DFT results

- rhombohedral MnMgC2O6 (R-3), -0.5% biaxial strain in the (10-10) plane: PET-OMat-S (machine-learned potential) V/N 10.1 Å^3/atom
- monoclinic intermetallic MnFeCo2Ni6 (Pm): r²SCAN+rVV10 V/N 10.9 Å^3/atom
- Ca3NbVO8 (Cm): vdW-DF-C09 V/N 13.6 Å^3/atom
- monoclinic Y2TeSeF2 (C2/m): r²SCAN V/N 22.8 Å^3/atom
- orthorhombic intermetallic Cu2In (Cmcm), at 8 GPa: PET-MAD-S 1.6 (machine-learned potential) V/N 13.8 Å^3/atom
- tetragonal PdLaGeP (P4/nmm): MACE-MPA-0 (machine-learned potential) V/N 21.1 Å^3/atom
- Co3NiCu8 (P-3m1): GGA-PBEsol V/N 11.0 Å^3/atom
- orthorhombic ZrGeO4 (Cmmm): r²SCAN V/N 11.1 Å^3/atom [measured: ZrGeO4 (I41/a): volume 10.41 Å³/atom (diffraction)]
- A15 SnTa3: GGA-PBEsol V/N 18.2 Å^3/atom [measured: volume 18.36 Å³/atom (diffraction)]
- eta-Sn4Au (Ccce), -1.5% uniaxial strain along [100]: r²SCAN V/N 25.4 Å^3/atom [measured: unstrained Sn4Au (Aea2): volume 24.84 Å³/atom (diffraction)]
- tetragonal YTiO (yttrium titanium oxide) (P4/nmm): rVV10 V/N 15.7 Å^3/atom
- cubic SrAlF6 (strontium aluminum fluoride) (Fm-3m), +2.4% biaxial strain in the (001) plane: r²SCAN V/N 19.4 Å^3/atom
- ottemannite (Sn2S3): PET-MAD-S 1.6 (machine-learned potential) V/N 24.7 Å^3/atom [measured: volume 23.34 Å³/atom (diffraction)]
- Sc4SnN2S (P-6m2): r²SCAN+SOC V/N 15.7 Å^3/atom
- tetragonal YLa3O4F4 (I4mm): SCAN+rVV10 V/N 15.2 Å^3/atom
- In4Se5S (Cm): r²SCAN+D3(BJ)-ATM V/N 25.7 Å^3/atom